Computed values

CdNaP in P6$_3$mc, hexagonal, neutral phosphorus self-interstitial (P$_{\mathrm{i}}$), supercell size: 24 atoms | r2SCANh | calculated largest eigenvalue gap in the neighborhood of the Fermi level: 0.464 eV | calculated electronic gap between occupied and empty levels: 0.000 eV | total spin magnetic moment of the cell: 1 Bohr magnetons | largest single-site spin moment (m$_{max}$): 0.152 Bohr magnetons
Co$_2$Si$_2$Zr(100) slab in I4/mmm, tetragonal, 3.7 Å slab | revPBE | γ$_{surf}$: 2.4 J/m²
Fe$_3$NTi in Pm$\bar{3}$m, cubic | MACE-MPA-0 (machine-learned potential) | mean atomic volume: 11 Å³/atom
ClH$_3$Li$_4$O$_3$ in P2$_1$/m, monoclinic | PBE | average electron effective mass: 0.61 m_0
Mn3Si in Fm-3m, (110) surface, 6.0 Å film | PBE | γ$_{surf}$: 2.7 J/m²
sidorenkite (CMnNa$_3$O$_7$P) | r2SCAN | mean atomic volume: 12 Å³/atom; vs experimental value: volume 12.01 Å³/atom (300 K, diffraction)
AlTiW(001) slab in Fmm2, orthorhombic, 14.0 Å slab | PBEsol | DOS near E$_F$ (about ±0.2 eV): 1.111 states/eV per atom
GaNi$_6$Si in P4/mmm, tetragonal, copper incorporated on the nickel sublattice (Cu$_{\mathrm{Ni}}$) (next to 4 Ga and 8 Ni), 1 out of 24 | PBEsol (remark: doubtful) | DOS near E$_F$ (about ±0.4 eV): 0.667 states/eV per atom | spin polarization near E$_F$: -10.54 %
hexagonal close-packed sodium(0001) slab, 15.5 Å slab | r2SCAN+D3(BJ) | γ$_{surf}$: 0.3 J/m²; vs experimental value: Na (bcc, Im-3m): mean surface energy 0.273 J/m² (polycrystal, ultrasonic measurement)
3R-MoSSe in R3m, rhombohedral, nanosheet, layer count 1 | HSE06@PBE (remark: doubtful) | valence band maximum below the vacuum level: 5.4 eV
orthorhombic LiO$_5$PTi | LDA | lattice constant a: 7.257 Å | lattice constant b: 6.338 Å | c-axis length: 7.143 Å; vs experimental value: a = 7.401, b = 6.375, c = 7.235 Å (diffraction, on the paper's own axes)
InAlN2 in P3m1, (11-20) surface, 8.3 Å film | PBEsol | electron affinity (EA): 4.3 eV